DFT results

crystal & space group & system & measured & theory & remark & result \\
\hline
silicon-XII & - & $\mathrm{Ge_{Si}}$ (site 2 of 2), substituted fraction x = 1/32 & undoped Si (diamond cubic, Fd-3m): band gap = 1.12 eV (300 K, absorptance spectroscopy with Tauc analysis) & HSE06 & - & computed width of the largest electronic gap close to E$_{F}$ 0.268 eV; computed energy gap between occupied and unoccupied states 0.268 eV \\
Pd3P2S8 & P-3m1 & neutral P vacancy, 26-atom cell & undoped Pd3P2S8 (P-3m1): band gap = 2.12 eV & PBE & doubtful: the moment doesn't fit the electron count, so bands are partly filled on this k-mesh & computed width of the largest electronic gap close to E$_{F}$ 0.708 eV; computed energy gap between occupied and unoccupied states 0.000 eV \\
AlGaCu$_{2}$O$_{4}$ & P-3m1, no. 164 & neutral $\mathrm{Ga_{Cu}}$, calculated in a cell of 32 atoms & undoped CuAl0.5Ga0.5O2 (alloy, R-3m): band gap = 2.84 eV (optical absorption) & HSE06 & - & computed width of the largest electronic gap close to E$_{F}$ 1.282 eV; computed energy gap between occupied and unoccupied states 1.282 eV \\
anatase HfO2 & I41/amd & neutral O vacancy, 30-atom cell & undoped HfO2 (phase not stated): band gap = 5.5 eV (bulk) & PBE & - & computed width of the largest electronic gap close to E$_{F}$ 2.990 eV; computed energy gap between occupied and unoccupied states 1.430 eV \\
hafnium titanate & I-4m2, no. 119 & - & HfTiO4 (orthorhombic, Pbcn): optical gap = 3.42 eV (film, as deposited, indirect allowed transition, XPS Hf:Ti 0.48:0.52, optical absorption) & PBEsol & - & computed width of the largest electronic gap close to E$_{F}$ 2.069 eV; computed energy gap between occupied and unoccupied states 2.069 eV \\
Sr$_{2}$H$_{2}$ClBr & P4mm, no. 99 & - & - & PBE0@PBE & - & computed width of the largest electronic gap close to E$_{F}$ 5.787 eV; computed energy gap between occupied and unoccupied states 5.787 eV \\
InGaPAs & R3m & Ge substituting for In, 1 in 7 & - & TASK & doubtful: the moment doesn't fit the electron count, so bands are partly filled on this k-mesh & computed width of the largest electronic gap close to E$_{F}$ 1.021 eV; computed energy gap between occupied and unoccupied states 0.000 eV \\
ZnMgO$_{2}$ & R-3m, no. 166 & neutral $\mathrm{V_{Zn}}$, 28-atom supercell under +2.4% (0001) biaxial strain ({111} of the parent cubic lattice) & Mg0.5Zn0.5O (alloy): band gap = 4.5 eV (film, metastable solid solution) & LAK & - & computed width of the largest electronic gap close to E$_{F}$ 3.549 eV; computed energy gap between occupied and unoccupied states 0.000 eV \\
CdBe4S3Se2 & R3m & neutral O interstitial, 40-atom cell & - & B3LYP & - & computed width of the largest electronic gap close to E$_{F}$ 3.257 eV; computed energy gap between occupied and unoccupied states 3.257 eV \\
Al$_{3}$In$_{2}$Sb$_{5}$ & Cm, no. 8 & - & - & HSE06@PBE & - & computed width of the largest electronic gap close to E$_{F}$ 0.942 eV; computed energy gap between occupied and unoccupied states 0.942 eV \\
Al$_{2}$PAs & P-4m2, no. 115 & neutral $\mathrm{P_{As}}$, calculated in a cell of 32 atoms & - & r²SCAN & - & computed width of the largest electronic gap close to E$_{F}$ 1.629 eV; computed energy gap between occupied and unoccupied states 1.629 eV \\
SnGe$_{2}$O$_{6}$ & C2, no. 5 & - & - & HSE06+D3(BJ) & - & computed width of the largest electronic gap close to E$_{F}$ 4.549 eV; computed energy gap between occupied and unoccupied states 4.549 eV \\
Sn2GeSiO8 & Cmmm & - & - & HSE06@PBE & - & computed width of the largest electronic gap close to E$_{F}$ 3.285 eV; computed energy gap between occupied and unoccupied states 3.285 eV \\
SnSi$_{5}$ & P31m, no. 157 & - & - & r²SCAN & - & computed width of the largest electronic gap close to E$_{F}$ 0.442 eV; computed energy gap between occupied and unoccupied states 0.442 eV \\
galena (lead sulfide) & - & $\mathrm{Cl_{S}}$, substituted fraction x = 1/16 & undoped PbS (Fm-3m): band gap = 0.41 eV (direct) & PBE & - & computed width of the largest electronic gap close to E$_{F}$ 0.305 eV; computed energy gap between occupied and unoccupied states 0.000 eV \\
SiGe$_{5}$N$_{8}$ & Pm, no. 6 & $\mathrm{Al_{Ge}}$ (site 5 of 5), substituted fraction x = 1/10 & - & HSEsol & doubtful: the k-mesh, or the interpolation on it, may be too coarse & computed width of the largest electronic gap close to E$_{F}$ 2.925 eV; total spin moment per cell 0.002 Bohr magnetons; largest atomic spin magnetic moment 0.230 Bohr magnetons \\
Hf$_{5}$S$_{6}$Se$_{4}$ & P3m1, no. 156 & $\mathrm{Y_{Hf}}$ (site 4 of 5), substituted fraction x = 1/15 & undoped HfS1.2Se0.8 (alloy, CdI2-type layered hexagonal, P-3m1): band gap = 1.66 eV (300 K, optical absorption) & vdW-DF-cx & - & computed width of the largest electronic gap close to E$_{F}$ 0.208 eV; computed energy gap between occupied and unoccupied states 0.000 eV \\
sulvanite copper niobium sulfide & P-43m, no. 215 & $\mathrm{Ir_{Nb}}$, substituted fraction x = 1/4 & - & PBE & doubtful & computed width of the largest electronic gap close to E$_{F}$ 0.553 eV \\
InGa2Al2N5 & Cm & neutral In-on-Al antisite (site 2 of 2), 30-atom cell & - & WC & - & computed width of the largest electronic gap close to E$_{F}$ 0.954 eV; computed energy gap between occupied and unoccupied states 0.954 eV \\
MoSeTe & P6$_{3}$mc, no. 186 & $\mathrm{P_{Te}}$, substituted fraction x = 1/8 & - & HSE06 & - & computed width of the largest electronic gap close to E$_{F}$ 0.619 eV; computed energy gap between occupied and unoccupied states 0.000 eV \\
Al$_{4}$YN$_{5}$ & R-3m, no. 166 & $\mathrm{C_{N}}$ (site 1 of 3), dopant: C, 5% & - & PBE & doubtful: the moment doesn't fit the electron count, so bands are partly filled on this k-mesh & computed width of the largest electronic gap close to E$_{F}$ 0.293 eV; computed energy gap between occupied and unoccupied states 0.000 eV \\
In2GaP3 & Imm2 & neutral P vacancy (next to 2 Ga and 2 In), 30-atom cell & - & PBEsol & - & computed width of the largest electronic gap close to E$_{F}$ 0.851 eV; computed energy gap between occupied and unoccupied states 0.000 eV \\
alpha-quartz silica & - & neutral $\mathrm{V_{Si}}$, calculated in a cell of 27 atoms & undoped SiO2 (hexagonal, P3121): band gap = 8.9 eV (direct) & HSE06@PBE & - & computed width of the largest electronic gap close to E$_{F}$ 3.976 eV; computed energy gap between occupied and unoccupied states 0.980 eV; total spin moment per cell 4 Bohr magnetons; largest atomic spin magnetic moment 0.584 Bohr magnetons \\
Mg2CdZnO4 & P4/mmm & P substituting for O (next to 2 Cd and 4 Mg), 1 in 16 & - & r²SCAN & - & computed width of the largest electronic gap close to E$_{F}$ 0.333 eV; computed energy gap between occupied and unoccupied states 0.000 eV \\
In$_{2}$PAs & I-42d, no. 122 & - & - & HSE06@PBE & - & computed width of the largest electronic gap close to E$_{F}$ 0.762 eV; computed energy gap between occupied and unoccupied states 0.762 eV \\
In$_{6}$P$_{5}$As & P1, no. 1 & $\mathrm{S_{P}}$ (site 4 of 5), substituted fraction x = 1/10 & - & MS2 & - & computed width of the largest electronic gap close to E$_{F}$ 0.431 eV; computed energy gap between occupied and unoccupied states 0.000 eV \\
PbZrBa$_{2}$O$_{6}$ & P4/mmm, no. 123 & $\mathrm{N_{O}}$ (next to 2 Pb), substituted fraction x = 1/24 & - & PBE & - & computed width of the largest electronic gap close to E$_{F}$ 0.671 eV; computed energy gap between occupied and unoccupied states 0.000 eV \\
TiZrHf$_{2}$O$_{8}$ & Cm, no. 8 & - & - & LDA & - & computed width of the largest electronic gap close to E$_{F}$ 2.695 eV; computed energy gap between occupied and unoccupied states 2.695 eV \\
Zn$_{2}$SSe & P-4m2, no. 115 & $\mathrm{Mn_{Zn}}$, dopant: Mn, 25% & - & HSE06 & - & computed width of the largest electronic gap close to E$_{F}$ 2.480 eV; computed energy gap between occupied and unoccupied states 2.480 eV; total spin moment per cell 5 Bohr magnetons; largest atomic spin magnetic moment 4.428 Bohr magnetons \\
KS & P-62m & - & - & HSE06@PBE & - & computed width of the largest electronic gap close to E$_{F}$ 2.513 eV; computed energy gap between occupied and unoccupied states 2.513 eV \\
TiZr$_{2}$HfO$_{8}$ & P2, no. 3 & $\mathrm{S_{O}}$ (site 2 of 4), substituted fraction x = 1/32 & - & HSE03 & - & computed width of the largest electronic gap close to E$_{F}$ 3.581 eV; computed energy gap between occupied and unoccupied states 3.581 eV \\
gamma-triphosphorus pentanitride & - & $\mathrm{Si_{P}}$ (4-fold site), dopant: Si, 8.33% & P3N5 (amorphous): optical gap = 5.1 eV (film, approximate value) & PBEsol & - & computed width of the largest electronic gap close to E$_{F}$ 2.623 eV; computed energy gap between occupied and unoccupied states 0.000 eV \\